Calculations on norsethite BaMgC2O6 (space group R-3m, no. 166) (+0.75% biaxial strain in the (10-10) plane) with PBE yield a static dielectric constant κ of 10.5.
With GW (G₀W₀@PBE), we obtain for Ruddlesden-Popper Ba2PbO4 (at 20 GPa) a calculated bandgap energy of 2.72 eV. Measurements on Ba2PbO4 (I4/mmm) find an optical gap of 1.45 eV (from a Tauc plot, at an unstated temperature, by diffuse reflectance, on a powder).
Calculations on LaO (space group Fm-3m) with PBEsol yield a mean Fermi velocity ⟨vF⟩ of 7.244 10⁵ m/s, a GH of 70.43 GPa, a modulus of elasticity (Hill average) of 181.2 GPa, a single-crystal elastic constant C11 of 282.3 GPa, a single-crystal elastic constant C12 of 70.48 GPa and a single-crystal elastic constant C44 of 53.31 GPa.
Calculations on NiCoO2 (space group R-3m) (+2.25% biaxial strain in the (0001) plane) with MACE-MPA-0 (machine-learned potential) yield an energy difference ΔE with respect to the unstrained lattice of 6.256 meV per atom and a mean in-plane stress σ∥ (positive = tensile) of 3.689 GPa.
With PBE, we obtain for TiSi2 (space group Fm-3m) a mass per unit volume of 3.291 g/cm³, an average distance from each atom to its closest neighbor of 2.574 angstrom, a cell length a of 5.944 angstrom and a ⟨d⟩ from the Ti site to its 8 NNs of 2.574 angstrom. Experiment gives TiSi2 (orthorhombic, pseudo-tetragonal) a density of 3.85 g/cm³ (X-ray density).
Calculations on CdHgTe2 (space group P3m1) with rev-vdW-DF2 yield a volume of 35.7 Å3/atom.
Calculations on FeBi2SnO6 (space group Cm, no. 8) with PBE (remark: not the ground state) yield a mass per unit volume of 7.599 g/cm³, an average distance from each atom to its closest neighbor of 2.037 angstrom, a cell length a of 6.084 angstrom, a lattice parameter b of 5.918 angstrom, a unit cell dimension c of 8.360 angstrom and a conventional-cell β of 91.67 degrees.
With PBEsol, we obtain for FeCoSi4 (space group R-3m, no. 166) (at 15 GPa) a ΔV/V of -6.517 %.
Calculations on Ag2TaNbO6 (space group R3, no. 146) (+2% biaxial strain in the (0001) plane) with MACE-MPA-0 (machine-learned potential) yield an energy difference ΔE with respect to the unstrained lattice of 6.629 meV per atom and a mean in-plane stress σ∥ (positive = tensile) of 3.998 GPa.
Calculations on stannite Cu2HgGeS4 (space group I-42m) with mBJ yield a calculated bandgap energy of 0.61 eV. Experiment gives Cu2HgGeS4 (high-temperature orthorhombic, Pmn21) a band gap of 1.6 eV.
Calculations on PtAg (space group P-6m2, no. 187) with AM05 yield a volume of 15.7 Å3/atom.
Calculations on Mn2SeTe (space group R-3m, no. 166) with PBEsol yield a volume of 20.4 Å3/atom.
Calculations on In3GaTe2Se2 (space group F222) (+2% uniaxial strain along [001], other dimensions held) with HSE06 yield a calculated minimum direct band gap of 0.466 eV.
Calculations on Cu2CdSnO4 (space group P-3m1) (at 3 GPa) with LDA yield a volume of 11.7 Å3/atom.
Calculations on Cd3HgSe4 (space group P3m1, no. 156) with PBEsol yield an E_form of -0.47 eV per atom.
With LAK, we obtain for SrZrO3 (space group R3m, no. 160) a total energy with respect to the Pm-3m structure of -1.74 meV per atom.